DFT results

Crystal  Symmetry  System  Method  Remark  Result  lab value
AcI3  P63/m  -  HSE06  -  calculated band gap E_g 3.75 eV  -
C5Si3  -  isolated sheet  PBE  doubtful  valence band maximum below the vacuum level 4.83 eV  -
L12 NbRh3  -  under an applied pressure of 7.5 GPa  r²SCAN  -  mean atomic volume 14.2 Å³ per atom  NbRh3 (Pm-3m) at ambient pressure: volume = 14.43 Å³/atom (diffraction)
ordered PtGe0.25Si0.75  Pm  +2.4% axial strain in the [100] direction  PBE  -  mean density of states in a window of roughly ±0.2 eV centred on E_F 0.246 states/eV per atom; energy relative to the unstrained structure 4.297 meV atom⁻¹; uniaxial stress σ (positive in tension) 3.351 GPa  -
IrSi2Ti  Pmmm  -  PBEsol  -  transverse wave speed c_T in a polycrystalline solid 1.981 km/s; Debye temperature from elastic constants 281.2 K  -
AlInO3  R3c  -3% uniaxial strain along [11-20]  LDA  -  a-axis length 5.108 Å; cell parameter along the c axis 13.29 Å; ρ_calc 6.434 g/cm^3; average nearest-neighbor distance ⟨d_NN⟩ 1.900 Å; shortest O–X distance (X in the first shell) 1.844 Å; maximum first-shell bond length around oxygen 2.285 Å  -
zinc-blende ZnS  F-43m  +1% biaxial strain in the (111) plane, other dimensions held  r²SCAN  -  average nearest-neighbor distance ⟨d_NN⟩ 2.344 Å; shortest Zn–X distance (X in the first shell) 2.344 Å; maximum first-shell bond length around zinc 2.350 Å  -
NiRuSi4  R-3m  -  SevenNet-l3i5 (machine-learned potential)  -  formation energy -0.40 eV per atom  -